Mg$_3$Zn$_2$O$_5$ (#166) (ε_[0001] = +1.5%, uniaxial) was studied in SevenNet-l3i5 (machine-learned potential), where its total energy per atom referenced to zero strain equals 1.642 meV/atom and its uniaxial normal stress (compression negative) equals 3.607 GPa.

GdYP$_2$ (#166) was studied in DFT (PBE), where its formation energy per atom equals -1.64 eV per atom.

Within DFT (PBE), RhCo$_2$ (#187) (ε_[0001] = -1%, uniaxial) (remark: doubtful) is found to have a total energy per atom referenced to zero strain of 1.452 meV/atom.

Within DFT-LDA, Sn$_2$Hg$_6$Se$_5$Te$_3$ (#6) is found to have an electronic DOS in a window of about ±0.4 eV centered on the Fermi energy of 0.339 states/eV per atom.

Within PET-OMat-S (machine-learned potential), LiCu2H6 (P321) is found to have an arithmetic mean of the Voigt and Reuss shear moduli of 34.29 GPa, a modulus of elasticity (Hill average) of 86.32 GPa, an elastic tensor component C$_{11}$ of 115.3 GPa, an elastic tensor component C$_{12}$ of 36.14 GPa, an elastic tensor component C$_{13}$ of 25.32 GPa and an elastic tensor component C$_{33}$ of 132.5 GPa.

YF3 (Pm-3m) was studied in DFT (PBE), where its K$_0$ equals 73 GPa.

Sc3CoBC3 (Cm) (-1.5% uniaxial strain along [100]) was studied in DFT (PBE), where its electronic DOS in a window of about ±0.2 eV centered on the Fermi energy equals 0.507 states/eV per atom, its total energy per atom referenced to zero strain equals 2.374 meV/atom and its uniaxial normal stress (compression negative) equals -3.904 GPa.

Within PBE+D3(BJ), In$_2$PAs (#25) ((001) plane strained biaxially by +3%) is found to have a computed energy gap of 0.00 eV.

CaCdSn$_2$ (#123) ((001) plane strained biaxially by -1.2%) was studied in PET-OMat-S (machine-learned potential), where its total energy per atom referenced to zero strain equals 2.158 meV/atom and its mean in-plane stress σ$_∥$ (positive = tensile) equals -1.118 GPa.

Rh2O3(II)-type In$_2$O$_3$ ([010]–[100] shear strain: +2.25%) was studied in DFT (PBE), where its total energy per atom referenced to zero strain equals 1.464 meV/atom and its shear stress component equals 1.628 GPa.

LiGeSi (#160) was studied in PET-OMAD-S (machine-learned potential), where its arithmetic mean of the Voigt and Reuss shear moduli equals 28.90 GPa, its modulus of elasticity (Hill average) equals 67.67 GPa, its elastic tensor component C$_{11}$ equals 126.3 GPa, its elastic tensor component C$_{12}$ equals 34.17 GPa, its elastic tensor component C$_{13}$ equals -1.06 GPa and its elastic tensor component C$_{33}$ equals 44.96 GPa.

Within DFT (PBEsol), spinel ZnCr$_2$S$_4$ is found to have a magnetic moment per atom of 0.85 μB/atom. In the lab, it shows a saturation moment per atom of 0.8571 μB (single crystal, in a saturating field, 1.5 K, pulsed-field magnetisation).

Within PET-OMAD-S (machine-learned potential), InC (#225) is found to have a K$_0$ of 153 GPa.

tetragonal BaTiO$_3$ ((110) plane strained biaxially by -2%) was studied in rigid-ion Morse (force field) (remark: doubtful), where its total energy per atom referenced to zero strain equals 11.62 meV/atom and its mean in-plane stress σ$_∥$ (positive = tensile) equals -7.475 GPa.

GeBi$_2$Se$_2$Te$_2$ (#119) was studied in AM05, where its formation energy per atom equals -0.11 eV per atom.

Within DFT-LDA, Cd$_3$SeTe$_2$ (#21) ((100) plane strained biaxially by -4.5%) is found to have a V/N of 26.7 Å³ per atom.

cubic YSn$_3$ was studied in DFT-LDA (remark: doubtful), where its electronic DOS in a window of about ±0.2 eV centered on the Fermi energy equals 0.458 states/eV per atom.

Within revTPSS, VTa5C6 (P-3m1) (remark: doubtful: it includes the strain energy of another functional's geometry) is found to have a formation energy per atom of -0.69 eV per atom.

Within DFT (PBEsol), Pb$_2$SbNbO$_6$ (#123) is found to have a lattice constant a of 4.113 angstrom, a length of lattice vector c of 8.270 angstrom, a D$_{calc}$ of 8.606 g/cm3 and a ⟨d$_{NN}$⟩ of 2.199 angstrom.

Within hybrid DFT (HSE06), Sr$_3$ZrRuO$_7$ (#107) (under 4 GPa) is found to have a computed energy gap of 0.00 eV.

Within WC, Mn$_4$N (#221) (remark: doubtful) is found to have an electronic DOS in a window of about ±0.2 eV centered on the Fermi energy of 0.949 states/eV per atom, a near-E$_F$ spin polarization of 59.86 % and a largest atomic spin magnetic moment of 3.002 μ_B. Experimentally, it has an ordered moment of 0.9 μB (perovskite type, for Mn, Mn(f) site, antiparallel to Mn(e)).

Within DFT (PBEsol), Li$_2$SbNbO$_6$ (#148) (ε_[11-20] = -2%, uniaxial) is found to have a mean ε$_{trans}$ of 0.465 %.

orthorhombic perovskite RbNbO$_3$ ([001] axis strained by +2.4%, remaining dimensions unchanged) was studied in DFT (PBEsol) (remark: doubtful), where its shortest O–neighbor distance in the first coordination shell equals 1.856 angstrom.

Hg$_3$PO$_4$I (#198) was studied in DFT (PBEsol), where its V/N equals 17.3 Å³ per atom.